Calculated properties

GaAl3N4 (space group R-3m), -0.75% uniaxial strain along [1-100]
functional: DFT-r2SCAN
calculated band-gap energy: 3.79 eV
measured: Al0.75Ga0.25N (alloy, wurtzite, P63mc): band gap 5.25 eV (film, 300 K, deep-UV photoluminescence)

AlCsH4 (space group F-43m)
functional: DFT (LDA)
VRH Poisson's ratio: 0.249
polycrystalline longitudinal elastic wave velocity vl: 2.953 km s⁻¹
S-wave velocity of the polycrystalline material: 1.708 km s⁻¹
Debye characteristic temperature from elastic data: 214.7 K

SrCa2Si (space group P4/mmm)
functional: HSE12s
average Fermi velocity: 3.678 10⁵ m/s
VRH shear modulus G: 15.78 GPa
Young's modulus (Voigt–Reuss–Hill average): 38.54 GPa
stiffness matrix element C11: 54.43 GPa
stiffness matrix element C12: 0.44 GPa
stiffness matrix element C13: 14.65 GPa

In3Pd2Rh (space group P-3m1)
functional: DFT-r2SCAN
mass per unit volume: 10.68 g cm⁻³
mean NN distance: 2.791 Å
unit cell dimension a: 4.596 Å
c-axis length: 5.609 Å
⟨dNN⟩ (Rh site, 8-fold coordination): 2.806 Å